Simulation summary

## Mg3MnFe4Mo4O16 (P2)
r2SCAN+U results
formation energy: -2.11 eV per atom

## L12 LaSn$_3$
DFT-r2SCAN results
formation energy: -0.56 eV per atom
experiment: formation enthalpy -243 kJ/mol (give or take 0.021, by direct calorimetry)